DFT results

| formula | symmetry | system | experiment | functional | calculated band gap [eV] |
|---|---|---|---|---|---|
| rhombohedral CaRbCl3 | R3c | - | - | HSE06 | 6.57 |
| tetragonal CoTa4Si | I422 | (100) face, 12.2 Å thick film | - | HISS+SOC | 0.00 |
| tetragonal Mn2LuGe2 | I4/mmm | (100) face, 3.8 Å thick film | - | HSE06 | 0.00 |
| Mg2LaPt | Cmcm | (010) surface, 10.3 Å film | - | r²SCAN+SOC | 0.00 |
| rhombohedral Al2InBAs4 | R3m | (11-20) face, 5.9 Å thick film | - | PBEsol | 0.00 |
| Au3SbBi2 | - | film with its surfaces parallel to the (100) planes, thickness ≈ 14 Å, indexed as {11-20} in the underlying hexagonal cell, Sn substituted for the outermost Bi | - | HSE06 | 0.00 |
| LaCoNiAs2 | I-4m2 | (100) surface, 8.1 Å film | - | r2SCAN | 0.00 |
| stannite-type HgCu2SiTe4 | - | (100) face, 9.1 Å thick film | - | HSE12 | 0.59 |
| monoclinic In3Ni7 | C2/m | (100) face, 19.5 Å thick film | - | HSE06 | 0.00 |
| Y3Pd2Zn | P-3m1 | - | - | HSE06 | 0.00 |
| Al2Si2O7 | - | film with its surfaces parallel to the (010) planes, ca. 12 Å thick, in the ordered crystal's own setting, outermost Al sites occupied by In | - | HSEsol | 4.36 |
| cubic Zn2AuTi | Fm-3m | (110) face, 8.7 Å thick film | - | PBEsol | 0.00 |
| Li3SbNi2O6 | C2/m | (010) surface, 8.9 Å film | - | HISS | 4.85 |
| trigonal PdIr5 | P-3m1 | (10-10) face, 9.4 Å thick film | - | r2SCAN | 0.00 |
| hexagonal ZnV4GeC2 | P-6m2 | - | - | r²SCAN+rVV10 | 0.00 |
| monoclinic SrP3 | C2/m | - | - | N12-SX | 0.40 |
| HgZn4S3Te2 | R3m | (11-20) surface, 4.1 Å film | - | r2SCAN | 2.53 |
| orthorhombic Sc2SiSe | Cmcm | - | - | HSE06 | 0.00 |
| cubic WNb | Fd-3m | (111) face, 11.1 Å thick film | - | HSE06 | 0.00 |
| hexagonal VScB4 | P6/mmm | - | - | HSE06 | 0.00 |
| rhombohedral Pd6Y2B | R-3m | (0001) face, 18.5 Å thick film | - | HSE12s | 0.00 |
| YMoN3 | P21/m | (010) surface, 7.3 Å film | - | HSE06 | 2.33 |
| Y2PtIn | P4/mmm | (110) surface, 10.0 Å film | - | PBEsol | 0.00 |
| scheelite-type VScO4 | I41/a | - | VScO4 (I41/amd): optical gap 3.49 eV (77 K, lowest band of the luminescence excitation spectrum) | HISS | 4.85 |